LDA predicts that orthorhombic BaSrZr$_{2}$O$_{6}$ (Imm2) (at 8 gigapascals) (remark: doubtful) has a direction-averaged hole mass m$_{h}$ (harmonic mean) of 2.485 m_e. PBEsol gives orthorhombic MgHgZnTe$_{3}$ (Imm2) a cell length a of 4.463 Å, a unit cell dimension b of 4.481 Å, a length of lattice vector c of 19.07 Å, a ρ$_{calc}$ of 5.862 g/cm³, a mean nearest-neighbor separation of 2.716 Å and a smallest first-neighbour distance of zinc of 2.650 Å. LDA predicts that L11 NiCu (R-3m) (-1.6% uniaxial strain along [1-100]) (remark: doubtful) has a ⟨ε$_{⊥}$⟩ of 0.535 %. r2SCAN+rVV10 predicts that a two-dimensional (2D) nanosheet of Sc$_{2}$Ge$_{2}$Se$_{5}$ (-1% in-plane biaxial strain) has a VBM depth below vacuum of 5.66 eV. EAM (force field) predicts that B2 CoTi has a G$_{H}$ of 29.99 GPa, an E$_{Hill}$ of 83.49 GPa, an elastic stiffness c11 of 132.6 GPa, an elastic stiffness c12 of 127.3 GPa and an elastic stiffness c44 of 87.65 GPa. Measurements on CoTi (Pm-3m) find a shear modulus of 54 GPa, a Young's modulus of 143 GPa, a C11 of 203 GPa (rectangular parallelepiped resonance), a C12 of 129 GPa (rectangular parallelepiped resonance) and a C44 of 68 GPa (rectangular parallelepiped resonance). r2SCAN+rVV10 predicts that CoAl2 (P-3m1) (at 4 GPa) has a D(E) averaged from about 0.2 eV below to about 0.2 eV above E$_{F}$ of 0.441 states/eV per atom, a mean Fermi velocity ⟨v$_{F}$⟩ of 5.596 10⁵ m/s, a spin polarisation of the electronic states near the Fermi level of -20.73 % and a highest spin magnetic moment among all atomic sites of 0.945 Bohr magnetons. WC predicts that Ru has a D(E) averaged from about 0.2 eV below to about 0.2 eV above E$_{F}$ of 0.785 states/eV per atom and a mean Fermi velocity ⟨v$_{F}$⟩ of 6.843 10⁵ m/s. PBE predicts that CoPd2Au2Cu (Pm) (+2% biaxial strain in the (001) plane) has a calculated bandgap energy of 0.00 eV. GW (G0W0@PBE) predicts that cuprite (Cu$_{2}$O) has a calculated bandgap energy of 0.79 eV. In the lab, it shows a band gap of 2.17 eV (cuprite, single crystal, 1.2 K, optical absorption). SevenNet-l3i5 (machine-learned potential) predicts that orthorhombic CaTiO$_{3}$ (ε$_{biax}$ = -1% in the (001) plane) has a strain energy per atom of 2.171 meV per atom and an average in-plane normal stress (+ tensile, − compressive) of -3.045 GPa. MACE-MPA-0 (machine-learned potential) predicts that tetragonal KGdSn$_{2}$O$_{6}$ (P4/mmm) has a V/N of 13.5 Å³/atom. PBE gives WMoP2Br2 (P-6m2) (remark: doubtful: it includes the strain energy of another functional's geometry) a formation energy per atom of 0.06 eV/atom. PET-OMat-S (machine-learned potential) gives orthorhombic Fe$_{3}$MnB$_{2}$ (Fmm2) a V/N of 9.0 Å³/atom. PBEsol gives rhombohedral RuNiSi$_{4}$ (R$\bar{3}$m) (at 2.5 gigapascals) a relative volume change of -1.460 %. PET-OMat-S+D3(BJ) (machine-learned potential) gives HfZrTi2Se8 (C222) a V/N of 23.3 Å³/atom. SevenNet-l3i5 (machine-learned potential) predicts that rhombohedral Li$_{2}$TaNbO$_{6}$ (R$\bar{3}$) (ε$_{biax}$ = +4.5% in the (0001) plane) has a strain energy per atom of 28.75 meV per atom and an average in-plane normal stress (+ tensile, − compressive) of 8.622 GPa. optB88-vdW gives KLaRu2O6 (P4/mmm) a calculated bandgap energy of 0.00 eV. MACE-MPA-0 (machine-learned potential) gives trigonal Ba$_{3}$ZrPb$_{2}$O$_{9}$ (P$\bar{3}$m1) (remark: without LO-TO splitting) a top zone-centre optical mode of 701 1/cm. PBE+D3(BJ) predicts that WMo3S8 (Imm2) (+1.6% biaxial strain in the (010) plane, other dimensions held) has a mean nearest-neighbor separation of 2.411 Å, a smallest first-neighbour distance of sulfur of 2.409 Å and a largest S–ligand distance in the first coordination shell of 2.419 Å. PBEsol gives orthorhombic PtIrSi$_{2}$ (Pmn2$_{1}$) (ε$_{biax}$ = +2% in the (001) plane) a largest Pt–ligand distance in the first coordination shell of 2.965 Å and a strain component in the direction normal to (001) of -1.734 %. r2SCAN predicts that tetragonal WO$_{3}$ (P4/nmm) (ε$_{biax}$ = -0.5% in the (100) plane) has a V/N of 13.9 Å³/atom. Measurements on unstrained WO3 (P4/nmm) find a volume of 13.83 Å³/atom (diffraction). rVV10 predicts that monoclinic Mg$_{4}$HfZrO$_{8}$ (C2/m) (remark: doubtful) has a direction-averaged hole mass m$_{h}$ (harmonic mean) of 1.831 m_e. MS2 gives monoclinic MnPS$_{3}$ (C2/m) a net magnetic moment μ of 0.00 μB/atom. PET-OMat-S (machine-learned potential) predicts that Ge2SnN4 (Pm) has a G$_{H}$ of 55.70 GPa, an E$_{Hill}$ of 142.3 GPa, a Voigt-Reuss-Hill Poisson ratio ν$_{VRH}$ of 0.277, an empirically predicted hardness H$_{V}$ of 8.410 GPa, a speed of sound (longitudinal, polycrystalline) of 5.775 km/s and a polycrystalline transverse sound velocity of 3.206 km/s. r2SCAN predicts that BaScMn4O7 (C2) has a highest spin magnetic moment among all atomic sites of 4.260 Bohr magnetons. PBE predicts that BaTi3O6 (P4/mmm) (at 6 GPa) has a V/N of 11.8 Å³/atom. LDA gives Ni3Al5 (P4/mmm) (+2% biaxial strain in the (001) plane) a calculated bandgap energy of 0.00 eV. PBEsol predicts that Mg4CuSe5 (I4/mmm) (+1.5% biaxial strain in the (001) plane) has a D(E) averaged from about 0.2 eV below to about 0.2 eV above E$_{F}$ of 0.328 states/eV per atom, a strain energy per atom of 3.692 meV per atom and an average in-plane normal stress (+ tensile, − compressive) of 1.939 GPa. PBEsol gives Cd2SSe (P3m1) (at 0.5 GPa) a V/N of 26.3 Å³/atom. PBEsol gives CsCl-type MgAg (ε$_{biax}$ = -1.5% in the (001) plane) a calculated bandgap energy of 0.00 eV. Measurements on unstrained MgAg (Pm-3m) find a band gap of 0 eV (metallic, no gap). vdW-DF-cx predicts that cubic CdAg$_{2}$ (Fd$\bar{3}$m) has a V/N of 19.0 Å³/atom. PBE+U gives Na2CrO4 (Cmcm) (remark: doubtful) an electron effective mass m* of 3.42 m_e.